Computed values

coesite (SiO2) (C2/c) by HSE06 => theoretical smallest direct gap 7.820 eV, median energy of the optical transitions 15.59 eV; vs experiment: SiO2 (P42/mnm): optical gap = 8.75 eV (single crystal, 290 K, optical absorption threshold)
C4H10O (P1), at 3 GPa by vdW-DF3-opt1 => theoretical smallest direct gap 6.201 eV
Zn3GeS4 (Pmm2) by AM05 => theoretical smallest direct gap 1.828 eV
rock-salt SrS (Fm-3m) by AM05 => theoretical smallest direct gap 2.860 eV; vs experiment: smallest direct gap = 4.83 eV (NaCl structure, 2 K, at X)
Rb2KAg3Sb2 (R-3m) by HLE16 => theoretical smallest direct gap 2.424 eV
CBr3F3Ge (C2/m) by ωB97X => theoretical smallest direct gap 9.822 eV
MgCd2Zn4Te7 (R3m) by r2SCAN => theoretical smallest direct gap 1.351 eV
AgAlGeS4 (I-4), +1% [001] uniaxial strain by vdW-DF-C09 => theoretical smallest direct gap 2.249 eV